First-principles data

H4PbNCl3 (R3) | PET-MAD-S 1.6+D3(BJ) (machine-learned potential) | mean atomic volume: 19 Å³ per atom
Sc2Ti6N (Fm-3m), -1.5% uniaxial deformation along [001] | GGA-PBEsol | mean atomic volume: 16 Å³ per atom
Li2MoF6 (lithium hexafluoromolybdate(IV)) (P312) | r²SCAN | mean atomic volume: 11 Å³ per atom [measured: Li2MoF6 (P42/mnm): volume = 11.21 Å³/atom (diffraction)]
Ga7AlSe5S3 (P3m1), under biaxial strain of +1.5% in the (0001) plane | HSE06+D3 | mean atomic volume: 24 Å³ per atom
BiVCl6 (R-3), +2% uniaxial deformation along [0001] | LDA | mean atomic volume: 22 Å³ per atom
CMn2 (C2/m), ↑↑↓↓ spin order | r²SCAN (remark: doubtful) | mean atomic volume: 10 Å³ per atom
SiC (silicon carbide) (P-3m1) | PET-OMAD-S (machine-learned potential) | mean atomic volume: 11 Å³ per atom [measured: SiC (R3m): volume = 10.35 Å³/atom (diffraction)]
SnPbGe2 (Pmc2_1) | MACE-MPA-0 (machine-learned potential) | mean atomic volume: 30 Å³ per atom